Simulation summary

Task: estimate the PBEsol result for Al₄HgSe₈V (F4̄3m).
Answer: volume per atom 22.1 Å3/atom

Q: What does vdW-DF give for NbScSe₄ (P6̄m2)?
A: The volume per atom is 26.2 Å3/atom.

Q: What does SevenNet-l3i5 (machine-learned potential) give for CGeSiSn (Pmn2₁) (-1.5% uniaxial deformation along [100])?
A: The volume per atom is 17.2 Å3/atom.

Task: estimate the PBE+D3(BJ) result for NbS₄Ta (P6̄m2).
Answer: volume per atom 18.8 Å3/atom

Q: What does PBE give for B₅PSm (P4mm) (+3.6% uniaxial deformation along [001])?
A: The volume per atom is 11.9 Å3/atom.

Q: What does SevenNet-l3i5+D3(BJ) (machine-learned potential) give for HfO₂ (Pca2₁)?
A: The volume per atom is 11.1 Å3/atom.
Experiment gives HfO2 (P21/c) a volume of 11.53 Å³/atom (diffraction).

Task: estimate the PBEsol+D3(BJ) result for 3C-CSi (F4̄3m) (+1.5% isotropic strain within the (110) plane).
Answer: volume per atom 10.4 Å3/atom
When unstrained CSi (F-43m) is measured, the volume is 10.35 Å³/atom (diffraction).

Task: estimate the r2SCAN result for Y2GeSiO7 (Cm) (-1.5% uniaxial strain along [001]).
Answer: volume per atom 13.5 Å3/atom

Q: What does PBE give for zinc-blende GaP (F-43m)?
A: The volume per atom is 20.9 Å3/atom.
In the lab, it shows a volume of 20.24 Å³/atom (diffraction).

Task: estimate the PET-MAD-S 1.6 (machine-learned potential) result for 2H-AgGaO2 (P63/mmc).
Answer: volume per atom 12.0 Å3/atom
In experiments on AgGaO2 (Pna21), the volume is 13.59 Å³/atom (293 K, diffraction).

Task: estimate the EAM (force field) result for AlMg (R3̄m) (+1% uniaxial deformation along [11̄00]).
Answer: volume per atom 19.3 Å3/atom

Q: What does PBE give for AlGaIn₂O₆ (R3)?
A: The volume per atom is 11.0 Å3/atom.